Compound, Space group, System, Functional, Remark, Result, experiment
Sc2Se2Te, -, "arsenic substitutional on tellurium (As_{Te}) in a sheet, 1 of 7 replaced", PET-OMat-S (machine-learned potential), -, ΔE_sub 0.70 eV, -
(11-20) trigonal VNbC surface, "P3m1, trigonal", thickness t = 7.5 Å, LDA, -, calculated bandgap energy 0.00 eV, -
(10-11) rhombohedral As3P surface, "R-3m, rhombohedral", thickness t = 5.4 Å, PBEsol, doubtful: the gap is so narrow that the bands may be crossed or inverted, calculated Eg (direct) 0.112 eV, -
tetragonal Au2AgNaF8, "I422, tetragonal", -, PBEsol, -, highest phonon frequency at q = 0 for the cell used in the calculation 558.5 cm⁻¹; alloy formation enthalpy from the I4/mcm parent compounds AgAuF4 and NaAuF4 0.722 meV atom⁻¹; Voigt–Reuss–Hill shear modulus 16.21 GPa; VRH Young's modulus 43.11 GPa; Poisson's ratio from the Hill-averaged bulk and shear moduli 0.330; longitudinal sound velocity vl (polycrystalline) 3.115 km s⁻¹, -
orthorhombic Sn4CuAg11, "Pmm2, orthorhombic", -, SevenNet-l3i5 (machine-learned potential), -, formation enthalpy -0.01 eV per atom, -
(010) monoclinic NaOH surface, -, thickness t = 6.7 Å, PBEsol, -, surface formation energy 0.41 J/m^2, -
trigonal Al2Ru3Si, "P-3m1, trigonal", -, LAK, doubtful: it includes the strain energy of another functional's geometry, formation enthalpy -0.76 eV per atom, -
Cs2SnBr2I4, Imm2, "(110) surface, 13.2 Å film", PET-OMat-S (machine-learned potential), -, surface formation energy 0.02 J/m^2, -
monoclinic ordered Ga1.5Al0.5O3, "Cm, monoclinic", "neutral oxygen vacancy defect (Vac_{O}) (site 4 of 6), 30-atom simulation cell", PBE0@PBE, -, calculated widest DOS gap near the Fermi level EF 3.820 eV; calculated highest occupied to lowest unoccupied eigenvalue gap 3.820 eV, "Ga1.5Al0.5O3 (alloy, monoclinic beta, C2/m): band gap = 5.15 eV (film, XPS energy loss onset)"
ZnO, F-43m, "In substituting for Zn, 1 in 16", r2SCAN+D4, -, calculated widest DOS gap near the Fermi level EF 0.872 eV; calculated highest occupied to lowest unoccupied eigenvalue gap 0.000 eV, "undoped ZnO (zinc blende, F-43m): band gap = 3.27 eV"
Fe2O3, R-3c, "neutral Fe vacancy, 40-atom cell", PBEsol, -, average outward movement of the atoms coordinating the defect site 0.078 Å; displacement d_max of the most displaced host atom 0.159 Å, -
(001) orthorhombic NbZrP surface, "Pnma, orthorhombic", thickness t = 12.4 Å, PBEsol, -, electron work function 4.03 eV, -
cubic InNb3N4, "Pm-3m, cubic", -, PBEsol, doubtful: the cell and its end members may not have kept one structure, alloy formation enthalpy from the Fm-3m parent compounds InN and NbN 233.3 meV atom⁻¹, -
(100) orthorhombic GeSi2C2Sn surface, "Imm2, orthorhombic", thickness t = 7.8 Å, r2SCAN, -, surface formation energy 1.68 J/m^2, -
AgBiCr2O8, I-4, -, MACE-MPA-0 (machine-learned potential), -, cell volume per atom 13.3 Å3/atom, volume = 12.94 Å³/atom (diffraction)
(010) orthorhombic NiCoFe surface, "Imm2, orthorhombic", thickness t = 8.8 Å, PBE, -, density of states N(E) averaged over approximately EF ± 0.2 eV 1.138 states/eV per atom; spin polarization around the Fermi energy -72.36 %; largest local spin magnetic moment μ_spin 2.947 μB, -
(001) monoclinic NbLuO4 surface, "P2/c, monoclinic", thickness t = 7.8 Å, SevenNet-l3i5 (machine-learned potential), -, surface formation energy 0.80 J/m^2, -
(11-20) trigonal AlIn2P2As surface, "P3m1, trigonal", thickness t = 4.2 Å, HSE06@PBE, -, calculated bandgap energy 2.60 eV, -
VW2Ge2Si4, Fmmm, -, PET-MAD-S 1.6 (machine-learned potential), -, B0 183 GPa, -
tetragonal ordered AlAs0.5Sb0.5, "P-4m2, tetragonal", -, PBE, -, cell volume per atom 26.9 Å3/atom, -
rhombohedral Al2BiLuO6, "R3, rhombohedral", -, r2SCAN, -, lattice parameter along the a axis 5.292 Å; c-axis lattice parameter 13.00 Å, -
clausthalite (PbSe), -, "(001) surface plane, thickness t = 9.3 Å", PBE, -, ionization potential 4.51 eV, -
monoclinic Mg4Na4SbP3, "Cm, monoclinic", -, r2SCAN, -, cell volume per atom 26.6 Å3/atom, -
cubic WCoBa2O6, "Fm-3m, cubic", -, PBEsol, -, lattice parameter along the a axis 8.021 Å, a = 8.103 Å (diffraction)
trigonal Zr2SSe2Te, "P3m1, trigonal", "bismuth substitutional on selenium (Bi_{Se}) (site 4 of 4), 1 of 12 replaced", optB88-vdW, doubtful, density of states N(E) averaged over approximately EF ± 0.4 eV 0.458 states/eV per atom, -
tetragonal BiGaPt6, "P4/mmm, tetragonal", "germanium substitutional on gallium (Ge_{Ga}), 1 of 4 replaced", PBE, -, "lattice parameter along the a axis 4.085 Å; c-axis lattice parameter 8.055 Å; ⟨dNN⟩ (dopant site, 12-fold coordination) 2.803 Å; change in average atomic volume 0.681 %", -
As2Sb2S3Te3, C2/m, "(010) surface, 6.0 Å film", PBE, -, average nearest-neighbour interatomic distance 2.511 Å; slab thickness between the outermost nuclei 4.354 Å; minimum atomic pair distance r_min 2.137 Å, -
tetragonal ZnCdMg2O4, "P4/mmm, tetragonal", "neutral fluorine interstitial defect (F_{i}), 32-atom supercell, elemental reference states", r2SCAN, -, formation energy E_f -0.22 eV, -
cubic PbNb6Si, "Pm-3, cubic", -, PBEsol, -, calculated bandgap energy 0.00 eV, -
alpha-quartz GeO2, P3221, "(0001) surface, 5.7 Å film", AM05, -, CBM depth below vacuum 6.18 eV, -
(11-20) rhombohedral CuCoSi4 surface, "R-3m, rhombohedral", thickness t = 7.7 Å, PBE, -, density of states N(E) averaged over approximately EF ± 0.2 eV 0.312 states/eV per atom, -
In2SeS, R3m, -, HSE06@PBE, -, calculated bandgap energy 0.97 eV, -